- As2 Ga1 In2 Sb1 [P3m1], (11-20)-oriented surface, film thickness 8.8 Å: PBE+D3(BJ) EA 4.0 eV
- ferroelectric NaNO₂: HSE06@PBE (remark: doubtful) calculated maximum gap around the Fermi energy 4.347 eV [measured: optical gap 3.22 eV (77 K, optical absorption onset)]